Calculated properties

crystal; space group; system; method; remark; result; measured
NbTa2TiC4; Pmm2; -; MACE-MPA-0 (machine-learned potential); without LO-TO splitting; ω_max(Γ) 680 1/cm; -
La2SrBaSe6; Cm; -; DFT (PBEsol); -; formation energy from the elements -1.71 eV per atom; -
InNiAu2; I-4m2; with the lattice vectors of Au2AgIn; r2SCAN+rVV10; -; "D(E) averaged from about 0.2 eV below to about 0.2 eV above EF 0.452 states/eV per atom; average Fermi velocity 6.967 10⁵ m/s; largest local spin magnetic moment μ_spin 0.000 μB"; -
Mo6Ta; R-3m; -; MACE-MPA-0 (machine-learned potential); without LO-TO splitting; ω_max(Γ) 223 1/cm; -
PbNiO3; R3c; -; r2SCAN meta-GGA; doubtful: the cells may be in different spin or electronic states, so their differences needn't come from the stated change; formation energy from the elements -0.96 eV per atom; -
Pd; Fm-3m; biaxial ε∥ = +1.5%, (111) plane; HSE06 hybrid DFT; -; "D(E) averaged from about 0.2 eV below to about 0.2 eV above EF 1.464 states/eV per atom; average Fermi velocity 3.850 10⁵ m/s"; -
Ag2MgGeSe2Te2; C2; -; DFT (PBEsol); -; K0 47 GPa; -
CaH4Se2Br2; C2/m; -; r2SCAN meta-GGA; -; directional harmonic mean hole mass ⟨1/mh*⟩⁻¹ 1.073 mₑ; -
SnO2; Pbca; biaxial ε∥ = +1.5%, (001) plane; SevenNet-l3i5 (machine-learned potential); without LO-TO splitting; ω_max(Γ) 650 1/cm; unstrained SnO2 (rutile, P42/mnm): highest zone-centre phonon 779.2 cm⁻¹ (powder, Raman)
LaCO; C2/m; -; HSE06+BSE; doubtful; "ground-state direct-exciton binding energy 0.520 eV; n(589 nm) with excitonic effects 2.185"; -
SnZn2SiO6; R3; (11-20) in-plane biaxial strain of +3.6%, no out-of-plane cell relaxation; r2SCAN meta-GGA; -; "lowest zone-center optical phonon frequency (negative if imaginary) 77.11 1/cm; orientationally averaged electronic relative permittivity εr,∞ 4.279; mean long-wavelength refractive index 2.068"; -
HgGa4P4S; R3m; -; GAM; -; CBM effective mass 0.13 mₑ; -